DFT results

When Sr2PdAu3Ge4 (space group Ibam) (ordered, space group Ibam, 25% unlike pairs) is calculated with GGA-PBEsol, the ΔEf is -0.58 eV/atom.
We ran GGA-PBE on VNbSe4 (space group Cmmm) (+2% biaxial strain in the (001) plane, other dimensions held) and found that its computed Eg is 0.00 eV.
We ran GGA-PBEsol on K3B2Nb3O12 (space group P31m) ((0001) biaxial strain, ε = +1.6%) (remark: doubtful) and found that its harmonic mean of the directional hole effective masses is 2.077 m_e and its strain energy is 6.721 meV atom⁻¹.
When rock-salt LiCl (space group Fm-3m) is calculated with GGA-PBEsol, the computed Eg^dir is 6.355 eV. Experiment gives LiCl (Fm-3m) a band gap of 9.4 eV (rock salt, mostly low-temperature values).
When In3GaP4 (space group Cmmm) is calculated with WC, the density of states within about 0.2 eV of the Fermi energy is 0.527 states/eV per atom.
When Al4PSbAs2 (space group I-4) is calculated with GGA-PBEsol, the mean atomic volume is 23.7 Å³/atom.
We ran AM05 on a two-dimensional structure of Pt3Se4Te2 (in-plane εxx = εyy = +1%) and found that its density of states within about 0.2 eV of the Fermi energy is 0.272 states/eV per atom, its strain energy is 2.092 meV atom⁻¹ and its mean normal membrane stress (tension positive) is 2.210 N/m.
When a two-dimensional structure of VSnSe4 (uniaxial ε = -1% along the shortest lattice translation) is calculated with GGA-PBEsol, the magnetization M is 0.05 Bohr magnetons per atom.
We ran optB88-vdW on Nb2Ta3 (space group I4/mmm) and found that its density of states within about 0.2 eV of the Fermi energy is 1.441 states/eV per atom.
We ran GGA-PBE on perovskite KNiF3 (remark: not the ground state) and found that its lattice parameter a is 4.070 Å, its volumetric mass density is 3.813 g/cc, its mean NN distance is 2.203 Å, its minimum distance from Ni to its nearest neighbors is 2.035 Å and its first-shell Ni bond distance (max.) is 2.035 Å. Experimentally, it has a = 4.012 Å (perovskite, cubic or pseudocubic cell) and a density of 3.99 g/cm³ (perovskite).
When rhombohedral Sb (space group R-3m) (-1.5% biaxial (0001) strain at constant perpendicular cell length) is calculated with PET-OMAD-S (machine-learned potential) (remark: without LO-TO splitting), the ω_max(Γ) is 134 cm-1. In the lab, Sb (R-3m) shows a highest zone-centre phonon of 150 cm⁻¹ (at room temperature, by Raman spectroscopy, on crystalline antimony of 99.999% purity).
When alpha-Pt2Si ((110) biaxial strain, ε = +3.6%) is calculated with r²SCAN, the mean atomic volume is 16.3 Å³/atom. As measured, unstrained Pt2Si (I4/mmm) has a volume of 15.49 Å³/atom (diffraction).
When Ni3PtSi4 (space group Pm) ([001] axis strained uniaxially by +2.4%) is calculated with GGA-PBEsol, the mean atomic volume is 12.7 Å³/atom.
When MnSe (space group R-3m) (+1.5% biaxial strain in the (0001) plane) is calculated with GGA-PBEsol, the magnetization M is 0.00 Bohr magnetons per atom.
When Sc5In2N7 (space group I4/mmm) ([001] axis strained uniaxially by -1.5%) is calculated with GGA-PBE, the mean atomic volume is 11.9 Å³/atom.
When NbRuIrCo (space group Pmmm) is calculated with PW91 (remark: doubtful: it includes the strain energy of another functional's geometry), the ΔEf is -0.32 eV/atom.
When Nb5CrSn5 (space group Immm) is calculated with GGA-PBE, the lattice parameter a is 5.703 Å, the b is 9.278 Å and the cell parameter along the c axis is 16.89 Å.
When Sn2PbSi5 (space group Cmm2) is calculated with PET-OMAD-S (machine-learned potential), the ΔEf is 0.21 eV/atom.
We ran PBE+U on FeNi2P2O8 (space group P21/c) and found that its maximum local spin moment is 3.760 μB.
When Ca4PI5 (space group I4/mmm) (at the lattice parameters of Ca4AsI5) is calculated with HSE06@PBE, the computed Eg^dir is 3.019 eV.
We ran r²SCAN on Y2ScBN4 (space group P2/m) and found that its computed Eg is 0.57 eV.
When LuIn3 (space group Pm-3m) is calculated with GGA-PBEsol (remark: doubtful), the average Fermi velocity is 7.262 10⁵ m/s.
We ran vdW-DF-cx on LiAlSbNbO6 (space group Pm) (remark: doubtful) and found that its harmonic mean of the directional hole effective masses is 2.675 m_e.
When Ag3Pd3Sn2 (space group Pm) is calculated with GGA-PBEsol, the volumetric mass density is 10.89 g/cc, the mean NN distance is 2.783 Å, the lattice parameter a is 5.012 Å, the b is 4.661 Å, the cell parameter along the c axis is 5.746 Å and the ∠(a, c) of the conventional cell is 91.11 degrees.